Calculated properties

compound & symmetry & system & method & remark & result & experiment \\
\hline
cubic SrTiO3 & Pm-3m & H substituting for O, 1 in 24 & PBEsol & - & energy of substitution 4.00 eV & - \\
Pd$_3$PtSe$_8$ & C2/m, no. 12 & - & optB88-vdW & - & electronic density of states near the Fermi level (within about 0.4 eV) 0.367 states/eV per atom & - \\
Bi2Au3KRb2 & No. 166 & Bi_{i}^0, 32-atom supercell, elemental reference states & HSE06 & doubtful: it includes the strain energy of another functional's geometry & formation energy 2.18 eV & - \\
NiPt$_2$TiZr$_2$ & P2$_1$/m, no. 11 & - & HSE06 & - & electronic density of states near the Fermi level (within about 0.4 eV) 0.485 states/eV per atom & - \\
(0001) Co$_9$Nb$_2$Ta surface & R$\bar{3}$m, no. 166 & 6.2 Å thick & r2SCAN & - & electronic density of states near the Fermi level (within about 0.2 eV) 0.709 states/eV per atom; degree of spin polarisation around E$_F$ -30.20 %; largest single-site spin moment (m$_{max}$) 1.370 Bohr magnetons & - \\
CuYMg & Pbcm, no. 57 & Au substituting for Mg, 1 in every 8 substituted & SG4 & - & electronic density of states near the Fermi level (within about 0.4 eV) 0.693 states/eV per atom & - \\
(010) Bi$_3$TeSe$_3$ surface & P2$_1$/m, no. 11 & 8.1 Å thick & HSE06 & - & computed E$_g$^dir 1.107 eV & - \\
beta-W & - & substitutional Ta (12-fold site), 1 in every 32 substituted & HSE06 & doubtful: it includes the strain energy of another functional's geometry & energy of substitution 0.16 eV & - \\
double perovskite Ba2MoNiO6 & Fm-3m & neutral Ni-on-Mo antisite, 40-atom cell & r2SCAN+rVV10 & not the ground state; doubtful & total spin magnetic moment of the cell 10 Bohr magnetons & - \\
GaZn$_3$Sr & I4mm, no. 107 & neutral Zn-site vacancy (5-fold site), 25-atom simulation cell & r2SCAN & - & electronic density of states near the Fermi level (within about 0.4 eV) 0.418 states/eV per atom & - \\
Cu3AsS4 & I-42m & Na substituting for As, 1 in 4 & r2SCAN & - & energy of substitution 0.19 eV & - \\
Al$_3$PAs$_2$ & Imm2, no. 44 & - & PBEsol & - & bulk modulus B$_0$ 77 GPa & - \\
ZrSi & C2/c & - & r2SCAN & - & computed VBM–CBM gap 0.00 eV & ZrSi (B27, Pnma): band gap = 0 eV (metallic, no gap) \\
SnCa$_2$O$_4$ & Pbam, no. 55 & - & MACE-MPA-0 (machine-learned potential) & - & cell volume per atom 13.5 Å³/atom & volume = 13.02 Å³/atom (diffraction) \\
KICl$_2$ & R$\bar{3}$m, no. 166 & neutral native I interstitial, 28-atom simulation cell & M05-2X & - & computed widest gap in the density of states around E$_F$ 4.483 eV; computed energy separation between the highest filled and lowest empty states 4.483 eV; total spin magnetic moment of the cell 1 Bohr magnetons; largest single-site spin moment (m$_{max}$) 0.542 Bohr magnetons & - \\
Ni$_4$Ru$_4$WMo & Amm2, no. 38 & - & PBEsol & - & cell volume per atom 12.6 Å³/atom & - \\